compound  space group  system  method  remark  result  experiment
HoMn2Si2  I4/mmm  -  r2SCAN  4f moments left out  net magnetization 0.0 μ_B/atom  saturation moment per atom = 1.33 μB (ThCr2Si2 type, powder, 4.2 K, at 20 kOe, Faraday method)
EuPdGe  P21/c  -  r2SCAN  -  atomic volume 22 Å3/atom  volume = 22.18 Å³/atom (diffraction)
KCuF4  I4/mcm  -  a test of r2SCAN's magnetic order (no splitting calculated)  -  HSE06 mean altermagnetic band splitting 0.000 eV  -
RbF  R3m  -  r2SCAN+rVV10  -  atomic volume 22 Å3/atom  RbF (Fm-3m): volume = 22.43 Å³/atom (diffraction)
TiNbRu2As2  P-4m2  -  PBEsol  -  net magnetization 0.0 μ_B/atom  -
ZnCr2O7  I-4  -  r2SCAN+U  -  atomic volume 26 Å3/atom  -
orthorhombic Mn2B  -  -  PBE  -  formation enthalpy -0.4 eV per atom  Mn2B (tetragonal, I4/mcm): formation enthalpy = -91.6 kJ/mol (298 K)
NaMnTiBr6  P312  -  r2SCANh  -  r2SCANh band gap 1.91 eV; E_g,dir − E_g (r2SCANh) 0.00 eV  -
Cr2O(PO4)  I41/amd  -  PBE  -  atomic volume 11 Å3/atom  -
YFeI  P-3m1  -  PBEsol+Gutzwiller  -  mass enhancement in the Gutzwiller approximation 1.25; Gutzwiller linear specific-heat coefficient γ per f.u. 7.6 mJ/(mol K²); single-axis root-mean-square local moment of the most magnetic atom in the Gutzwiller approximation 1.73 μB  -
Nb2PtC  P63/mmc  -  isotropic Eliashberg theory in r2SCAN  -  isotropic Eliashberg T_c (r2SCAN) 7.0 K  -
Bi2TeO6  R-3  -  r2SCAN+D3  -  atomic volume 15 Å3/atom  -
Si2N3H  Cmc21  -  r2SCAN  -  atomic volume 10 Å3/atom  -
LaYFe4  F-43m  -  r2SCAN  -  atomic volume 17 Å3/atom  -
UCoSi  Pnma  NM calculation  r2SCAN  -  formation enthalpy -0.4 eV per atom  -
RbVF3  P63/mmc  -  r2SCAN+rVV10  -  largest atomic magnetic moment 2.17 μB; μ_0M_s 0.00 T; energy change from FM to the most stable non-FM ordering -125 meV per magnetic atom  -
MnVO3(SO4)  P21  -  r2SCAN+rVV10  -  atomic volume 14 Å3/atom  -
K2Sb2Si5O16  P1  -  r2SCAN  -  atomic volume 11 Å3/atom  -
FeScF6  Imma  -  r2SCAN+U  -  largest atomic magnetic moment 4.11 μB; μ_0M_s 0.00 T; energy change from FM to the most stable non-FM ordering -43 meV per magnetic atom  -
YFe2Br  P-3m1  transition: Curie  LDA linear response, Monte Carlo  -  Curie point from linear-response theory 208 K  -
UHfTe3  Cmcm  -  PBE  -  density ρ 9.03 g/cm^3; energy relative to competing phases 95 meV/atom; atomization energy per atom 4.60 eV per atom; total DOS at the Fermi energy 1.21 per eV per atom  -
Fe3PtN  Pm-3m  -  PBEsol  -  atomic volume 11 Å3/atom  -
SrAlSbTe4  P63mc  -  r2SCAN  -  density ρ 4.98 g/cm^3; energy relative to competing phases 108 meV/atom; atomization energy per atom 3.17 eV per atom  -
RbVWBr6  P3m1  -  r2SCAN  -  atomic volume 34 Å3/atom  -
monoclinic CuF2  -  -  constrained RPA (on PBEsol's bands without spin)  -  Hubbard parameter U of the frontier d bands in the constrained random-phase approximation 1.6 eV; correlation strength U/W of the frontier d bands from constrained RPA 1.16; interionic electron-transfer cost normalised to the hopping-induced spread of the orbitals 1.34  -
ordered Ga0.25Al0.75N  P63mc  -  r2SCAN  -  net magnetization 0.0 μ_B/atom  -
CsRbO  Pnma  -  HSE06 under pressure (with r2SCAN's cells and pressures)  -  derivative of the HSE06 energy gap with respect to ln V -4.09 eV; derivative of the minimum direct HSE06 bandgap with respect to ln V -3.70 eV  -
Ti2O3  Immm  -  r2SCAN  -  atomic volume 11 Å3/atom  Ti2O3 (R-3c): volume = 10.44 Å³/atom (diffraction)
half-Heusler HfRhSb  F-43m  -  rev-vdW-DF2  -  net magnetization 0.0 μ_B/atom  -
CsCl-type IrAl  -  -  PBE  -  modulus of rigidity (G) 109 GPa; Young's modulus E 282 GPa  -
Cs4BiH  Cmc21  -  r2SCAN+rVV10  -  density ρ 4.52 g/cm^3; energy relative to competing phases 15 meV/atom; atomization energy per atom 1.78 eV per atom  -
BaRu2O5F2  C2  -  r2SCAN  -  formation enthalpy -1.8 eV per atom  -